When Cr2CN in R-3m (alternating spin-up and spin-down (0001) planes) is calculated with PBEsol, the atomic volume is 8.4 Å³/atom.
When ZrAg5 in F-43m is calculated with EAM (force field), the atomic volume is 18.3 Å³/atom.
When unstrained Cu2HgI4 (I-42m) is measured, the volume is 32.45 Å³/atom (diffraction). When beta-Cu2HgI4 (biaxially strained by -1.2% in the (100) plane) is calculated with LDA, the atomic volume is 29.0 Å³/atom.
We ran HSE06 on the calcium aluminum zirconium oxide CaAl2ZrO6 in R32 and found that its computed bandgap is 5.20 eV.
We ran PBEsol on the magnesium iridium oxide MgIr2O4 in Fd-3m and found that its computed smallest direct gap is 1.025 eV.
We ran PBEsol on a 2D sheet of copper tin oxide CuSn3O4 and found that its average DOS within approximately ±0.2 eV of the Fermi level is 0.211 states/eV per atom, its spin polarisation near the Fermi level is 14.97 % and its largest on-site spin moment is 0.265 μ_B.
Experiment gives ZnSe0.5Te0.5 (alloy, F-43m) a band gap of 2.3 eV. When Zn2SeTe in R3m is calculated with B3LYP, the computed smallest direct gap is 1.721 eV.
We ran PBE0@PBE on Li12Au4SO11 in Amm2 and found that its computed bandgap is 3.60 eV.
We ran rigid-ion Morse (force field) on rutile SnO2 (at p = 4.5 GPa) and found that its lowest ω_opt(Γ) (< 0 if imaginary) is 159.0 cm-1.
When a sheet of HfZrO3Te (-1% uniaxial strain along a shortest lattice vector) is calculated with PBE (remark: doubtful), the conduction band minimum below the vacuum level is 4.11 eV.
When the lithium scandium yttrium sulfide Li2ScYS4 in C2/m is calculated with PBE, the m_h* (harmonic average over directions) is 0.741 m_0.
When WMoTe4 in P-6m2 is calculated with rev-vdW-DF2, the atomic volume is 25.4 Å³/atom.
In experiments on CuSe2O5 (C2/c), the ordered moment is 0.52 μB (for Cu, at 6 K, by neutron diffraction, on a single crystal). When CuSe2O5 in C2/c (biaxially strained by -1.5% in the (010) plane) is calculated with LDA+U (remark: not the ground state), the largest on-site spin moment is 0.000 μ_B.
When LaScHf2O7 in C2/c (C2 order with 33% unlike pairs) is calculated with revPBE (remark: doubtful), the m_h* (harmonic average over directions) is 1.905 m_0.
We ran PBE on ScGaN2 in R-3m and found that its lattice parameter a is 3.142 Å, its lattice parameter c is 14.95 Å, its volumetric mass density is 5.562 g/cc and its avg. NN distance r_NN is 2.188 Å.
We ran RPBE on the strontium niobium titanium oxide Sr3NbTi2O9 in P4/mmm (remark: doubtful) and found that its average DOS within approximately ±0.4 eV of the Fermi level is 0.186 states/eV per atom.
When the ruthenium cobalt nickel germanide RuCoNiGe6 in P3m1 is calculated with PBEsol, the lattice parameter a is 4.020 Å, the lattice parameter c is 9.940 Å, the volumetric mass density is 7.812 g/cc, the avg. NN distance r_NN is 2.433 Å, the shortest Ru–neighbor distance in the first coordination shell is 2.481 Å and the longest Ru–neighbour distance in the first coordination sphere is 2.590 Å.
We ran LAK on a 2D sheet of ordered MoS0.5Se1.5 (uniaxial Δa/a_0 = +3% at fixed transverse dimensions, with a the shortest lattice vector) (remark: doubtful) and found that its conduction band minimum below the vacuum level is 3.89 eV.
When the Er-Gd-Zn compound Er4GdZn5 in P4/mmm is calculated with PBE+U, the atomic volume is 22.4 Å³/atom.
When InBAsSb in Pmm2 is calculated with r2SCAN (remark: doubtful), the average DOS within approximately ±0.2 eV of the Fermi level is 0.236 states/eV per atom.
We ran PBEsol on a sheet of SnSTe and found that its average DOS within approximately ±0.2 eV of the Fermi level is 0.283 states/eV per atom.
We ran HSE06@PBE on CaFCl in P4/nmm and found that its computed smallest direct gap is 7.269 eV.
We ran PBE+D3(BJ) on Cu2Sb2Te5 in P-3m1 and found that its atomic volume is 25.5 Å³/atom.
We ran rVV10 on the thorium ruthenium silicide ThRu3Si2 in P6/mmm and found that its computed bandgap is 0.00 eV.